Computed values

intermetallic PdNi6AuIn4 in Pmm2 by r2SCAN meta-GGA → formation energy -0.06 eV per atom
B6N5Sb in R32 by r2SCAN meta-GGA (remark: doubtful: it includes the strain energy of another functional's geometry) → formation energy -0.35 eV per atom
Ba2TiNbO6 in P4/mmm by GGA-PBE → formation energy -2.97 eV per atom
ordered GaP0.6Sb0.4 in R3m by PET-OMat-S (machine-learned potential) → formation energy -0.23 eV per atom
ordered In0.4Ga0.2Al0.4Sb in R3m by PBEsol+D3 (remark: doubtful: it includes the strain energy of another functional's geometry) → formation energy -0.08 eV per atom
HfSiO4 in P63mc by DFT-LDA (remark: doubtful: it includes the strain energy of another functional's geometry) → formation energy -3.34 eV per atom; vs measured: HfSiO4 (I41/amd): formation enthalpy = -2050 kJ/mol, or -3.542 eV/atom (powder, 298 K, drop solution calorimetry)
ordered Ta0.4Nb0.6P in P-6m2 by GGA-PBE → formation energy -1.00 eV per atom
magnesium phosphide (Mg3P2) in Ia-3 by PET-OMat-S (machine-learned potential) → formation energy -0.68 eV per atom; vs measured: formation enthalpy = -466 kJ/mol (cubic)
AlBNAs in P3m1 by rev-vdW-DF2 → formation energy -0.33 eV per atom
W2MoSi6 in C222 by GGA-PBE → formation energy -0.34 eV per atom
ordered Hf0.25Ti0.75GeSi in C2 by GGA-PBE (remark: doubtful: it includes the strain energy of another functional's geometry) → formation energy -0.46 eV per atom
AlBSb2 in C2/m by DFT-LDA (remark: doubtful: it includes the strain energy of another functional's geometry) → formation energy 0.28 eV per atom
PbSiC2 in R3m by DFT-LDA (remark: doubtful: it includes the strain energy of another functional's geometry) → formation energy 0.85 eV per atom
ordered VSn0.5Si0.5H in Pmm2 by r2SCAN meta-GGA (remark: doubtful: it includes the strain energy of another functional's geometry) → formation energy -0.03 eV per atom
barium bismuth niobium oxide (Ba2BiNbO6) in Amm2 by r2SCAN meta-GGA → formation energy -2.65 eV per atom
lead titanium tin oxide (Pb2TiSnO6) in Amm2 by optB86b-vdW (remark: doubtful: it includes the strain energy of another functional's geometry) → formation energy -2.10 eV per atom
B4Al4N5P3 in Pm by PET-OMat-S (machine-learned potential) → formation energy -0.51 eV per atom
cubic BaZrO3 by DFT-LDA (remark: doubtful: it includes the strain energy of another functional's geometry) → formation energy -3.88 eV per atom; vs measured: formation enthalpy = -1780 kJ/mol (298 K, Barin's thermochemical tables)
YGe2SbTe5 in P3m1, P3m1-ordered, unlike-pair fraction 10% by GGA-PBEsol (remark: doubtful: it includes the strain energy of another functional's geometry) → formation energy -0.36 eV per atom
Mg2GeO4 in Fd-3m by GGA-PBEsol → formation energy -2.45 eV per atom
TiFeCoPt in P4mm by GGA-PBE → formation energy -0.35 eV per atom
hafnium zirconium oxide (Hf2ZrO6) in Immm by GGA-PBE (remark: doubtful: it includes the strain energy of another functional's geometry) → formation energy -3.48 eV per atom
K2Sb2HfS6 in P-3 by GGA-PBE (remark: doubtful: it includes the strain energy of another functional's geometry) → formation energy -0.97 eV per atom
rubidium potassium gadolinium sulfide (RbK2GdS3) in P213 by PBE+U → formation energy -1.56 eV per atom
ruthenium nickel germanide (Ru5Ni3Ge4) in Pmm2 by r2SCAN meta-GGA (remark: doubtful: it includes the strain energy of another functional's geometry) → formation energy -0.04 eV per atom
ZnSiN2 in P3m1 by GGA-PBE → formation energy -0.45 eV per atom
indium vanadium oxide (InVO4) in Cmmm by GGA-PBEsol → formation energy -1.95 eV per atom
ordered In0.75Al0.25As in R3m by GGA-PBE → formation energy -0.28 eV per atom
BiSbSeTe2 in C2/m, C2/m-ordered, unlike-pair fraction 56% by PBE+D3 → formation energy -0.27 eV per atom
ordered Cs0.5Rb0.5PbCl3 in P4/mmm by r2SCAN meta-GGA (remark: doubtful: it includes the strain energy of another functional's geometry) → formation energy -1.74 eV per atom
MoSnHfSe6 in P3m1 by LAK (remark: doubtful: it includes the strain energy of another functional's geometry) → formation energy -0.65 eV per atom
tin copper oxide (Sn3CuO4) in P4mm by MACE-MPA-0 (machine-learned potential) (remark: doubtful: it includes the strain energy of another functional's geometry) → formation energy -1.19 eV per atom